r2SCAN predicts that Au2RhSc (I4/mmm) has a volume of 16.6 Å³ per atom.

r2SCAN gives Ti3Cu8 (C2/m) a volume of 12.8 Å³ per atom.

r2SCAN gives Bi4Hf4Cd3Mg (Amm2) a volume of 24.6 Å³ per atom.

r2SCAN+rVV10 predicts that Ga5Co2La (Immm) has a volume of 16.6 Å³ per atom.

SOGGA gives Ni2Co2Pd2Si2Ge (Pm) a volume of 12.0 Å³ per atom.

r2SCAN gives LaSe2 (P2_1/c) a volume of 26.3 Å³ per atom.

In experiments on ZrOS (P213), the volume is 15.40 Å³/atom (diffraction). r2SCAN+D3(BJ) gives tetragonal ZrOS (P4/nmm) a volume of 13.6 Å³ per atom.

HSE06 predicts that Ta2ZrN (P4/nmm) has a volume of 15.3 Å³ per atom.

r2SCAN+D3(BJ)-ATM gives HfSnPtSe6 (Cm) a volume of 24.7 Å³ per atom.

PBEsol gives AlAgMg6 (Fmmm) a volume of 20.4 Å³ per atom.

PBEsol gives InCrHf2 (P4/mmm) a volume of 18.5 Å³ per atom.

r2SCAN gives Sc3CoIn3Ge2 (P-62m) a volume of 19.2 Å³ per atom.